1. CdAg2SiSe2S2 (Fmm2): r2SCAN volume 24 Å³/atom
2. VAgRb2S4 (Fddd): r2SCAN+rVV10 volume 27 Å³/atom; vs measured: volume 28.16 Å³/atom (diffraction)